Computed values

anatase TiO2 (I41/amd) / r²SCAN / volume per atom: 11.4 Å^3/atom [expt.: volume = 11.37 Å³/atom (298 K, diffraction)]
MgCdZn2O4 (Amm2), +0.75% uniaxial strain along [010] / r²SCAN+D3(BJ) / volume per atom: 13.4 Å^3/atom
Ge₅STe₄ (No. 8) / PET-OMAD-S (machine-learned potential) / volume per atom: 24.9 Å^3/atom
Al₈C₃Sn₃ (No. 12) / PET-OMat-S (machine-learned potential) / volume per atom: 18.0 Å^3/atom